Compound & Symmetry & Method & Remark & Result & experiment \\
\hline
CrWO4 & Cmmm & r2SCAN & - & max. atomic moment 2.36 μB; J$_s$ 0.00 T; E(lowest non-FM order) − E(FM) -40 meV per magnetic atom & - \\
GaMn$_3$C & Pm-3m & r2SCAN & - & max. atomic moment 3.07 μB; J$_s$ 0.00 T; abs((N_↑ − N_↓)/(N_↑ + N_↓)) at E$_F$ 0.00 %; E(lowest non-FM order) − E(FM) -16 meV per magnetic atom & ordered moment 1.8 μB (for Mn, neutron diffraction), saturation moment per atom 0.6622 μB (powder, in a saturating field, 4.2 K, high-field magnetisation) \\
FeCaSrO$_3$Cl & P4/nmm & r2SCAN & - & max. atomic moment 3.64 μB; J$_s$ 0.00 T; E(lowest non-FM order) − E(FM) -274.2 meV per magnetic atom & - \\
RhNi$_4$La & Cmmm & r2SCAN & - & max. atomic moment 0.62 μB; J$_s$ 0.29 T; abs((N_↑ − N_↓)/(N_↑ + N_↓)) at E$_F$ 51 %; E(lowest non-FM order) − E(FM) 7 meV per magnetic atom & - \\
IrCa$_4$O$_6$ & R-3c & r2SCAN & the magnetic order is undecided & max. atomic moment 0.46 μB; J$_s$ 0.08 T; abs((N_↑ − N_↓)/(N_↑ + N_↓)) at E$_F$ 100 %; E(lowest non-FM order) − E(FM) 4 meV per magnetic atom & ordered moment 0.42 μB (for Ir, 4 K, neutron powder diffraction) \\
InV$_2$ & I4/mmm & r2SCAN+rVV10 & - & max. atomic moment 1.20 μB; J$_s$ 0.00 T; abs((N_↑ − N_↓)/(N_↑ + N_↓)) at E$_F$ 0.00 %; E(lowest non-FM order) − E(FM) -13 meV per magnetic atom & - \\
MoO$_5$P & P4/n & r2SCAN+U+rVV10 & the magnetic order is undecided & max. atomic moment 0.43 μB; J$_s$ 0.15 T; E(lowest non-FM order) − E(FM) 0.0 meV per magnetic atom & - \\
Fe5Pd7 & C2/m & r2SCAN & - & max. atomic moment 3.42 μB; J$_s$ 1.23 T; abs((N_↑ − N_↓)/(N_↑ + N_↓)) at E$_F$ 61 %; E(lowest non-FM order) − E(FM) 29 meV per magnetic atom & - \\
Fe2O(BO3) & P21/c & r2SCAN+U & - & max. atomic moment 3.95 μB; J$_s$ 0.00 T; E(lowest non-FM order) − E(FM) -45 meV per magnetic atom & - \\
GaMnV$_6$ & Pm-3 & r2SCAN & - & max. atomic moment 2.56 μB; J$_s$ 0.02 T; abs((N_↑ − N_↓)/(N_↑ + N_↓)) at E$_F$ 1 %; E(lowest non-FM order) − E(FM) 129 meV per magnetic atom & - \\
BaDy2NiO5 & Immm & r2SCAN+U & 4f moments left out & max. atomic moment 1.60 μB; J$_s$ 0.00 T; E(lowest non-FM order) − E(FM) -58 meV per magnetic atom & - \\
GaTa4Te4Se4 & F-43m & r2SCAN+rVV10 & the magnetic order is undecided & max. atomic moment 0.13 μB; J$_s$ 0.03 T; abs((N_↑ − N_↓)/(N_↑ + N_↓)) at E$_F$ 75 %; E(lowest non-FM order) − E(FM) 3 meV per magnetic atom & - \\
Co$_2$Fe$_3$ & R-3m & r2SCAN & - & max. atomic moment 3.00 μB; J$_s$ 2.47 T; abs((N_↑ − N_↓)/(N_↑ + N_↓)) at E$_F$ 38 %; E(lowest non-FM order) − E(FM) 231 meV per magnetic atom & Co0.4Fe0.6 (alloy): saturation magnetisation 2.43 T (film, electrodeposited with boron reducer, annealed at 200 C) \\
Co$_2$V$_4$N & Fd-3m & r2SCAN & - & max. atomic moment 1.23 μB; J$_s$ 0.50 T; abs((N_↑ − N_↓)/(N_↑ + N_↓)) at E$_F$ 48 %; E(lowest non-FM order) − E(FM) 27 meV per magnetic atom & - \\
InNb$_4$Ti & C2/m & r2SCAN & the magnetic order is undecided & max. atomic moment 0.22 μB; J$_s$ 0.00 T; abs((N_↑ − N_↓)/(N_↑ + N_↓)) at E$_F$ 0.00 %; E(lowest non-FM order) − E(FM) 0.0 meV per magnetic atom & - \\
GdKTe$_2$ & R-3m & r2SCAN & - & max. atomic moment 7.03 μB; J$_s$ 0.00 T; E(lowest non-FM order) − E(FM) -1 meV per magnetic atom & - \\
UHTe & P-6m2 & r2SCAN & the magnetic order is undecided & max. atomic moment 2.32 μB; J$_s$ 0.55 T; abs((N_↑ − N_↓)/(N_↑ + N_↓)) at E$_F$ 95 % & - \\
FeHfI6 & P-31c & r2SCAN+rVV10 & the magnetic order is undecided & max. atomic moment 3.53 μB; J$_s$ 0.00 T & - \\
Fe$_5$Cu$_2$Li$_5$O$_{12}$ & C2 & r2SCAN+U+rVV10 & - & max. atomic moment 3.97 μB; J$_s$ 0.00 T; E(lowest non-FM order) − E(FM) -57 meV per magnetic atom & - \\
V$_5$Mg$_8$O$_{16}$ & P1 & r2SCAN & - & max. atomic moment 1.46 μB; J$_s$ 0.04 T; E(lowest non-FM order) − E(FM) -16 meV per magnetic atom & - \\
MnKBr$_3$ & Pnma & r2SCAN+U+rVV10 & - & max. atomic moment 4.51 μB; J$_s$ 0.00 T; E(lowest non-FM order) − E(FM) -1 meV per magnetic atom & - \\
orthorhombic FeLaO$_3$ & - & r2SCAN+U & - & max. atomic moment 3.93 μB; J$_s$ 0.00 T; E(lowest non-FM order) − E(FM) -239 meV per magnetic atom & ordered moment 3.77 μB (powder, for Fe, time-of-flight neutron diffraction), saturation magnetisation 0.008294 T (weak ferromagnetism of canted antiferromagnet) \\
Y$_6$CN$_2$ & C2/m & r2SCAN & - & max. atomic moment 0.14 μB; J$_s$ 0.00 T; abs((N_↑ − N_↓)/(N_↑ + N_↓)) at E$_F$ 0.00 % & - \\
Ir$_2$Co & Immm & r2SCAN & the magnetic order is undecided & max. atomic moment 1.77 μB; J$_s$ 0.48 T; abs((N_↑ − N_↓)/(N_↑ + N_↓)) at E$_F$ 1 %; E(lowest non-FM order) − E(FM) 0.0 meV per magnetic atom & - \\